Computed values

Calculations on Sn5STe4 (Imm2) (+3% biaxial strain in the (100) plane, other dimensions held) with r2SCAN yield a ΔE vs. the undeformed cell of 12.27 meV atom⁻¹ and an average in-plane stress (tensile positive) of 1.903 GPa.

Calculations on rhombohedral SiCl3 (No. 148) (under biaxial strain of -0.8% in the (0001) plane) with rev-vdW-DF2 yield an effective mass of electrons of 1.44 m0.

With PBEsol, we obtain for tetragonal MnPtCu2 (No. 123) a Hill-averaged Poisson ratio of 0.319, a longitudinal wave speed cL in a polycrystal of 4.802 km/s, a shear sound speed (polycrystalline) of 2.474 km/s and a Debye characteristic temperature from elastic data of 351.4 K.

With r2SCAN, we obtain for monoclinic TiNb3Co2Si4 (No. 5) a Debye characteristic temperature from elastic data of 610.4 K.

Calculations on rhombohedral Ga2Al3BN6 (No. 146) with r2SCAN yield a ΔEf of -1.17 eV per atom.

With N12, we obtain for monoclinic C8H7SbSe2 (No. 4) a calculated energy gap of 0.28 eV.

With SevenNet-0 (machine-learned potential), we obtain for tetragonal InCuFe2S4 (No. 121) (under biaxial strain of +1.5% in the (001) plane) a mean atomic volume of 20.7 Å3/atom.

Calculations on tetragonal LaPO4 (No. 88) with SOGGA11-X yield a calculated energy gap of 9.25 eV. When LaPO4 (P21/c) is measured, the band gap is 8.7 eV.

Calculations on cubic LaPd2Sb (No. 225) with r2SCAN yield a ρ_calc of 9.200 g/cm³, a mean NN distance of 3.028 Å, a lattice constant a of 6.992 Å and a ⟨d⟩ from the La site to its 8 NNs of 3.028 Å.

Calculations on rhombohedral CuSiSbS (No. 160) with r2SCAN yield a calculated energy gap of 0.45 eV.

Calculations on tetragonal PuB6 (No. 123) with PBEsol yield a DOS within ~0.4 eV of EF of 0.738 states/eV per atom, a maximum local spin moment of 4.935 μB, a GH of 101.4 GPa, a Hill-averaged Young's modulus of 255.3 GPa, an elastic constant C11 of 493.0 GPa and an elastic constant C12 of 20.69 GPa.

With PBEsol, we obtain for trigonal MgLaNi2Ga2 (No. 164) (+2.4% equibiaxial strain in (0001), other strain components zero) a DOS within ~0.2 eV of EF of 0.658 states/eV per atom, a ΔE vs. the undeformed cell of 13.41 meV atom⁻¹ and an average in-plane stress (tensile positive) of 5.159 GPa.

With r2SCAN+SOC, we obtain for beta-Mn2V2O7 (C2/m) (-1.6% biaxial strain in the (001) plane) a maximum local spin moment of 4.460 μB and a maximum absolute site-resolved orbital moment m_orb of 0.002 μB. When unstrained Mn2V2O7 (alpha, triclinic, P-1) is measured, the ordered moment is 5.19 μB (single crystal, for Mn, 4 K, single-crystal neutron diffraction refinement).

With r2SCAN, we obtain for rhombohedral Sc3VRu4 (No. 166) (under biaxial strain of -1.5% in the (0001) plane) a mean atomic volume of 15.3 Å3/atom.

Calculations on ScRhGe (P-62m) (-1.6% uniaxial strain along [11-20]) with PBEsol yield a mean atomic volume of 16.0 Å3/atom.

With r2SCAN, we obtain for tetragonal Hf3SnO8 (No. 115) a ρ_calc of 9.757 g/cm³, a mean NN distance of 2.040 Å, a lattice constant a of 3.561 Å, a lattice constant c of 10.50 Å and a ⟨d⟩ from the Sn site to its 8 NNs of 2.241 Å.

With PET-OMat-S (machine-learned potential), we obtain for rhombohedral Cd2Ga2O5 (No. 160) (under +3.6% shear between [0001] and [11-20]) a ΔE vs. the undeformed cell of 1.439 meV atom⁻¹ and a shear component of the stress tensor of 0.929 GPa.

With MACE-MPA-0 (machine-learned potential), we obtain for triclinic Ag2Zn2AlGaSe6 (No. 1) (-3% [010] uniaxial strain) a ΔE vs. the undeformed cell of 3.699 meV atom⁻¹ and a longitudinal stress in uniaxial tension (+) or compression (−) of -1.534 GPa.

With r2SCAN, we obtain for rhombohedral VSi3C4 (No. 160) (at the lattice parameters of NbSi3C4) a DOS within ~0.2 eV of EF of 0.140 states/eV per atom, a spin polarisation of the electronic states near the Fermi level of 85.75 % and a maximum local spin moment of 0.982 μB.

Calculations on trigonal Hf2SnSe3Te3 (No. 156) with HSE12s (remark: doubtful: the average over energy may be far from the value at the Fermi level itself, and can even change the other way) yield a DOS within ~0.2 eV of EF of 0.115 states/eV per atom.

Calculations on Pt7Si (Fm-3m) with PET-OMAD-S (machine-learned potential) yield a GH of 49.74 GPa, a Hill-averaged Young's modulus of 140.0 GPa, an elastic constant C11 of 299.1 GPa, an elastic constant C12 of 230.4 GPa, an elastic constant C44 of 63.77 GPa and a Hill-averaged Poisson ratio of 0.408.

With r2SCAN+D3(BJ), we obtain for Kr (P63/mmc) (at 1.5 GPa) a harmonic mean of the directional hole effective masses of 1.572 m0.

Calculations on trigonal Ba3Sc2HfO9 (No. 164) (under biaxial strain of +1% in the (0001) plane) with rSCAN yield a DOS within ~0.4 eV of EF of 0.806 states/eV per atom.

With HSE06, we obtain for orthorhombic Zr2P2Te (No. 71) a calculated energy gap of 0.00 eV.

With PBEsol, we obtain for tetragonal LaPt2Ge2 (No. 139) a ΔEf of -0.89 eV per atom.

With PBEsol, we obtain for Cr4PdAlS8 (F-43m) (spins parallel) a lattice constant a of 9.852 Å, a ρ_calc of 4.153 g/cm³ and a mean NN distance of 2.305 Å.

With WC, we obtain for CdZn3SnO6 (R3m) a ΔEf of -1.40 eV per atom.

With LDA, we obtain for tetragonal VMn2Si (No. 123) (under biaxial strain of +1.5% in the (001) plane) a DOS within ~0.2 eV of EF of 0.923 states/eV per atom, a mean Fermi velocity ⟨vF⟩ of 2.364 10⁵ m/s, a spin polarisation of the electronic states near the Fermi level of -26.87 % and a maximum local spin moment of 0.361 μB.

With HSE06+D3(BJ), we obtain for triclinic C4Cl4S3 (No. 2) a ΔEf of 0.00 eV per atom.

Calculations on TiAlMo5 (Fmm2) (at 6 GPa) with r2SCAN yield a longest center-to-vertex distance in the Mo coordination polyhedron of 2.717 Å and a volumetric strain of -2.571 %.

Calculations on trigonal RbK5P2 (No. 156) with PBEsol yield a mean atomic volume of 34.7 Å3/atom.

With PET-OMat-S (machine-learned potential), we obtain for tetragonal TaTiN (No. 129) a compression modulus of 201 GPa.